Calculated properties

SevenNet-0 (machine-learned potential) run on α-Co (P63/mmc) finished: V/N = 11 Å^3/atom [observed: volume 11.07 Å³/atom (diffraction)]
PET-OMat-S (machine-learned potential) run on TiBr2 (Fm-3m) finished: V/N = 25 Å^3/atom
GGA-PBEsol run on Sc2InBN4 (R-3m) finished: conduction-band effective mass = 0.59 m₀
GGA-PBE run on MnCrGa2 (Fm-3m) finished: net magnetization = 1.1 μ_B/atom
GGA-PBEsol run on ordered Zr0.5Hf0.5S2 (P4/mmm) finished: formation energy per atom = -1.3 eV/atom
WC run on CuAu-ordered Ga0.5Al0.5As (P-4m2), +2% equibiaxial strain in (001), other strain components zero finished: calculated lowest direct bandgap = 0.454 eV
MACE-MPA-0 (machine-learned potential) run on Ni4Co4CN (P4/mmm) (remark: without LO-TO splitting) finished: highest phonon wavenumber at q = 0 (without LO–TO splitting) = 586 1/cm
GGA-PBEsol run on Li2MnN2 (P-3m1), uniaxial strain ∥ [1-100]: -0.75% finished: largest on-site spin moment = 2.479 μ_B, E(ε) − E(0) = 0.448 meV/atom, uniaxial stress σ (positive in tension) = -2.361 GPa
GGA-PBEsol run on CuBr, nanosheet, same cell size and shape as CuI finished: average nearest-neighbor distance = 2.407 angstrom, vertical distance between the top and bottom atoms = 3.404 angstrom, average nearest-neighbor distance at the 4-coordinate Br site = 2.515 angstrom
GGA-PBEsol run on ordered Ge0.375Si0.625 (Pmm2) finished: V/N = 21 Å^3/atom
GGA-PBEsol run on BaCdF4 (R-3m) (remark: without LO-TO splitting) finished: highest phonon wavenumber at q = 0 (without LO–TO splitting) = 337 1/cm
GGA-PBE run on Ta2TiCo9 (P-3m1), +2.4% uniaxial deformation along [0001], cell otherwise fixed finished: average nearest-neighbor distance = 2.549 angstrom, minimum first-shell distance around Ti = 2.556 angstrom, longest Ti bond length in the first coordination shell = 2.577 angstrom